Calculated properties

crystal; symmetry; system; theory; volume [Å³/atom]; experimental value
CsLiPt; P4/nmm, No. 129; -; DFT-r2SCAN; 26.9; -
ThRhH5; P2_1, No. 4; -; DFT-r2SCAN; 9.5; -
MnFeTi2O6; P1, No. 1; -; r²SCAN+U; 10.8; -
MgGa2Te4; Pmn2_1, No. 31; -; r²SCAN+rVV10; 31.7; -
CsCuTe4; P2_1/c, No. 14; -; r²SCAN+rVV10; 35.4; -
Ta4Zn11; I4/mmm, No. 139; no spin; DFT-r2SCAN; 15.5; -
TlSbO3; R-3, No. 148; -; rev-vdW-DF2; 18.1; TlSbO3 (P6322): volume 17.40 Å³/atom (diffraction)
NaSn2P2; R-3m; -; rev-vdW-DF2; 24.1; -